Benchmark for β-TcCl3

Volume: calculated: r2SCAN+rVV10 21.3 Å³/atom; rVV10 21.73 Å³/atom; r2SCAN+D3(BJ) 21.46 Å³/atom | lab: 21.35 Å³/atom (100 K, diffraction)